{"compound": "CoAg2Cu3", "space_group": "P-3m1", "method": "LDA", "magnetic moment [μB per atom]": 0.24}
{"compound": "CaZnGe (10-10) surface", "space_group": "P-62m", "system": "6.0 Å film", "method": "PBEsol", "theoretical band gap [eV]": 0.00}
{"compound": "monoclinic aluminium niobate (001) surface", "system": "12.3 Å film", "method": "PBEsol", "ionization potential (IP) [eV]": 6.91}
{"compound": "Hf2TaNbC4", "space_group": "I4/mmm", "method": "HSE06", "DOS within ~0.4 eV of E_F [states/eV per atom]": 0.225}
{"compound": "Ta5W", "space_group": "Cmmm", "system": "(010) surface, 20.8 Å film", "method": "LDA", "work function Φ [eV]": 4.98}
{"compound": "Cd2Zn8Se7STe2", "space_group": "C2", "method": "r2SCAN", "heat of formation [eV/atom]": -0.76}
{"compound": "Bi3InS6", "space_group": "P21/m", "system": "(010) surface, 6.0 Å film", "method": "r2SCAN", "remark": "doubtful: it includes the strain energy of another functional's geometry", "surface formation energy [J m⁻²]": 0.51}
{"compound": "NbRh8", "space_group": "I4/mmm", "method": "r2SCAN+rVV10", "heat of formation [eV/atom]": -0.24}
{"compound": "Al4PAsSb2 (010) surface", "space_group": "Cm", "system": "10.4 Å film", "method": "MACE-MPA-0 (machine-learned potential)", "surface formation energy [J m⁻²]": 0.56}
{"compound": "BaIrAlO6", "space_group": "P312", "system": "neutral argon in an interstitial position, 54-atom cell, from the pure elements", "method": "r2SCAN", "E_form [eV]": 2.21}
{"compound": "BiSbIn6S12", "space_group": "Pm", "method": "evGW@r2SCAN", "remark": "doubtful: the step to a band edge, which was taken from another method's bands, may not hold here", "theoretical band gap [eV]": 2.57}
{"compound": "CrCo7", "space_group": "Fm-3m", "method": "r2SCAN", "DOS within ~0.4 eV of E_F [states/eV per atom]": 0.907, "spin polarization near the Fermi level [%]": -8.12, "maximum spin magnetic moment on a single atom [μ_B]": 2.314}
{"compound": "HfZrCN", "space_group": "I-4m2", "system": "boron at the carbon position, 1 in 8", "method": "PBEsol", "DOS within ~0.4 eV of E_F [states/eV per atom]": 0.246}
{"compound": "Sr3CaZn2 (110) surface", "space_group": "P4/mmm", "system": "8.2 Å film", "method": "PBEsol", "work function Φ [eV]": 2.76}
{"compound": "Sn4SSe7", "space_group": "Cm", "system": "two-dimensional crystal, 1 layer", "method": "LDA", "remark": "doubtful", "CBM depth below vacuum [eV]": 5.29}
{"compound": "TaCo2Te3", "space_group": "P21/m", "system": "sheet, 2 layers", "method": "vdW-DF", "magnetic moment [μB per atom]": 0.35}
{"compound": "TiAl3-type Pd3In", "space_group": "I4/mmm", "system": "lutetium at the palladium position (site 1 of 2), 6.67% Lu", "method": "HSE06", "DOS within ~0.4 eV of E_F [states/eV per atom]": 0.274}
{"compound": "Ti3Ga (111) surface", "space_group": "Pm-3m", "system": "13.7 Å film", "method": "PBEsol", "work function Φ [eV]": 4.38}
{"compound": "Cs2CaMnF6", "space_group": "Fm-3m", "system": "oxygen at the fluorine position, 1 in 18", "method": "HSE06", "theoretical largest E_g near the Fermi energy [eV]": 3.559, "theoretical energy gap between occupied and unoccupied states [eV]": 3.559, "total spin magnetic moment of the cell [μ_B]": 14, "maximum spin magnetic moment on a single atom [μ_B]": 4.489}
{"compound": "stannite Cu2HgSiTe4", "system": "gold at the copper position, 1 in 8", "method": "AM05", "remark": "doubtful: it includes the strain energy of another functional's geometry", "ΔE_sub [eV]": 0.24}
{"compound": "BeZn4S5", "space_group": "R3m", "method": "r2SCAN", "atomic volume [Å³/atom]": 18.6}
{"compound": "CaAu5", "space_group": "P6/mmm", "system": "palladium at the gold position (8-fold site), 1 in 30", "method": "HSE06", "remark": "doubtful", "DOS within ~0.4 eV of E_F [states/eV per atom]": 0.283}
{"compound": "Ba2ZnO3", "space_group": "C2/c", "system": "carbon at the oxygen position (site 1 of 4), 1 in 12", "method": "r2SCAN+D3(BJ)-ATM", "ΔE_sub [eV]": 7.25}
{"compound": "AgSnSb", "space_group": "Pbca", "method": "r2SCAN", "remark": "doubtful: it includes the strain energy of another functional's geometry", "heat of formation [eV/atom]": 0.13}
{"compound": "platinum(IV) fluoride", "space_group": "I4_1md", "expt.": "PtF4 (Fdd2): volume 12.71 Å³/atom (293 K, diffraction)", "method": "HSE06", "remark": "doubtful: two programs disagree under PBEsol", "atomic volume [Å³/atom]": 13.3}
{"compound": "AgCu2PS4", "space_group": "Pmn2_1", "system": "antimony at the sulfur position (site 1 of 3), 1 in 16", "method": "r2SCAN+D3(BJ)-ATM", "total spin magnetic moment of the cell [μ_B]": 1, "maximum spin magnetic moment on a single atom [μ_B]": 0.175}
{"compound": "Sr2AlBiO6 (100) surface", "space_group": "I4/m", "system": "11.1 Å film", "method": "r2SCAN+rVV10", "ionization potential (IP) [eV]": 5.95}
{"compound": "FrRuF6 (11-20) surface", "space_group": "R-3m", "system": "12.2 Å film", "method": "r2SCAN", "magnetic moment [μB per atom]": 0.38}
{"compound": "Ni3Ga7", "space_group": "Im-3m", "system": "neutral nickel interstitial, 40-atom cell, Ga-rich", "method": "PET-OMat-S (machine-learned potential)", "E_form [eV]": 1.03}
{"compound": "Nb5Ir7", "space_group": "Pmm2", "method": "LAK", "DOS within ~0.4 eV of E_F [states/eV per atom]": 0.739}
{"compound": "Mg5P8", "space_group": "C2/m", "system": "sodium at the magnesium position (site 3 of 3), 1 in 20", "method": "PBEsol", "ΔE_sub [eV]": 1.26}
{"compound": "Zr4AlC3", "space_group": "P6_3/mmc", "system": "neutral carbon vacancy defect (site 1 of 2), 48-atom cell", "method": "r2SCAN+SOC", "DOS within ~0.4 eV of E_F [states/eV per atom]": 0.286}